Calculated properties

Hf$_3$Zr$_3$Si$_2$O$_{16}$ [C2, #5] by MACE-MPA-0+D3(BJ) (machine-learned potential) => volume per atom 10.8 Å³/atom
KFeHf$_2$O$_6$ [Amm2, #38] by r2SCAN (remark: not the ground state) => mass per unit volume 6.597 g cm⁻³, average distance from each atom to its closest neighbor 2.065 Å, unit cell dimension a 8.109 Å, b lattice parameter 5.661 Å, lattice constant c 6.009 Å, average first-shell bond length around the Fe site 1.846 Å
CdSnN2 [R3m] by PET-OMAD-S (machine-learned potential) => lowest Γ-point phonon frequency excluding acoustic modes (imaginary reported as negative) 67.33 cm⁻¹
Fe4Co3Ni [P4/mmm] by MACE-MPA-0 (machine-learned potential) => elastic stiffness constant C$_{44}$ 139.8 GPa
α-molybdenum diboride [P6/mmm, #191], keeping the TaB$_2$ lattice by PBE => resistivity–mean free path product in the basal plane 5.877 10⁻¹⁶ Ω m², c-axis resistivity–mean free path product 4.694 10⁻¹⁶ Ω m²
YLuAl2O6 [P-3m1] by PBE => volume per atom 11.7 Å³/atom
Ag$_3$In$_3$Bi$_2$ [Pm, #6], under 1.5 GPa by PBEsol => density of states within about 0.2 eV of the Fermi energy 0.387 states/eV per atom
LuFeAl$_2$O$_6$ [P4/mmm, #123], under 2.5 GPa by SCAN => density of states within about 0.2 eV of the Fermi energy 0.137 states/eV per atom, electron spin polarization in an energy window around E$_F$ -95.04 %, highest spin moment of any atom 3.924 μB
BiAsTe$_2$ [P3m1, #156] by MACE-MPA-0+D3(BJ) (machine-learned potential) => elastic stiffness constant C$_{44}$ 19.53 GPa, Voigt-Reuss-Hill Poisson ratio ν$_{VRH}$ 0.345, longitudinal sound velocity v$_l$ (polycrystalline) 3.003 km s⁻¹, isotropic aggregate V$_S$ 1.459 km s⁻¹, elastic-constant Debye temperature T$_D$ 157.6 K
RhPt3Al6 [P3m1] by PET-OMat-S (machine-learned potential) => formation enthalpy -0.96 eV/atom
SnGeSi$_2$O$_8$ [P3, #143], under 8 GPa by PBEsol+D3(BJ) (remark: doubtful) => harmonic average of the effective mass of holes over crystal directions 1.119 mₑ
NbInS2 [P-6m2] by PBEsol => lowest Γ-point phonon frequency excluding acoustic modes (imaginary reported as negative) 13.02 cm⁻¹
LiPt$_7$ [Fm$\bar{3}$m, #225] by PBE => volume per atom 15.2 Å³/atom; vs experiment: volume 14.41 Å³/atom (diffraction)
SrNb2C2 [P2/m] by BLYP => density of states within about 0.2 eV of the Fermi energy 0.520 states/eV per atom
Y10NiIn3 [P63/mmc] by PBE => unit cell dimension a 9.806 Å, lattice constant c 9.642 Å
ScInN$_2$ [R$\bar{3}$m, #166] by r2SCAN => harmonic average of the effective mass of holes over crystal directions 0.426 mₑ, Voigt–Reuss–Hill shear modulus 116.4 GPa, modulus of elasticity (Hill average) 292.5 GPa, elastic stiffness constant C$_{11}$ 397.8 GPa, elastic stiffness constant C$_{12}$ 114.7 GPa
Ni$_3$CuIn$_2$ [P$\bar{6}$m2, #187] by LDA => density of states within about 0.2 eV of the Fermi energy 0.509 states/eV per atom
Pb$_2$TiMnO$_6$ [P4/mmm, #123], (001) biaxial strain, ε = +2% by PBE => magnetization M 0.30 μ_B/atom
Hf$_4$ZrO$_{10}$ [C2/m, #12], under 10 GPa by PBEsol => unit cell dimension a 11.66 Å, b lattice parameter 3.516 Å, lattice constant c 8.612 Å, mass per unit volume 10.43 g cm⁻³, average distance from each atom to its closest neighbor 2.146 Å, shortest center-to-vertex distance in the Hf coordination polyhedron 2.141 Å
Si$_7$C [P$\bar{4}$3m, #215], (111) biaxial strain, ε = +1.6% by optB88-vdW => density of states within about 0.2 eV of the Fermi energy 0.042 states/eV per atom
InGaPSb [P3m1, #156], (0001) biaxial strain, ε = +1.2% by PBE => lowest Γ-point phonon frequency excluding acoustic modes (imaginary reported as negative) 44.39 cm⁻¹
Rb$_2$Hf$_2$O$_5$ [P4/mmm, #123] by LDA => volume per atom 15.5 Å³/atom
CdZnSn$_2$O$_6$ [R3, #146] by MACE-MPA-0 (machine-learned potential) (remark: without LO-TO splitting) => top zone-centre optical mode 585 cm⁻¹
MgZn$_3$O$_4$ [Pmm2, #25] by GW (G0W0 from PBEsol) => theoretical E$_g$ (direct) 2.284 eV; vs experiment: Mg0.25Zn0.75O (alloy, wurtzite, P63mc): band gap 3.8 eV (film, 300 K, optical absorption)
MgCo6Ga6 [P6/mmm] by PBEsol => unit cell dimension a 4.917 Å, lattice constant c 7.938 Å, mass per unit volume 7.954 g cm⁻³, average distance from each atom to its closest neighbor 2.463 Å
Mg$_4$Zn$_3$O$_7$ [Cm, #8], -1.5% axial strain in the [001] direction by SevenNet-l3i5 (machine-learned potential) => energy relative to the unstrained structure 1.680 meV per atom, uniaxial stress σ (positive in tension) -3.590 GPa
ScGe$_2$GaTe$_5$ [P3m1, #156], keeping the ScGe$_2$SbTe$_5$ lattice by rev-vdW-DF2 => average distance from each atom to its closest neighbor 2.878 Å, average nearest-neighbor distance at the 6-coordinate Ga site 3.008 Å
NiCuAl [Pmmm, #47] by PBE => theoretical band gap 0.00 eV
AgCu5Sn6 [P-3m1] by PET-OMAD-S (machine-learned potential) => volume per atom 18.9 Å³/atom
V$_2$F [Fmmm, #69] by PBE => density of states within about 0.2 eV of the Fermi energy 1.022 states/eV per atom, Fermi-surface average of v$_F$ 2.785 10⁵ m/s
HfH2 [I4/mmm], on the lattice of TiH2 by PBE => theoretical band gap 0.00 eV
WMoSe$_4$ [P$\bar{3}$m1, #164], -1.5% axial strain in the [11$\bar{2}$0] direction by MACE-MPA-0+D3(BJ) (machine-learned potential) => volume per atom 20.3 Å³/atom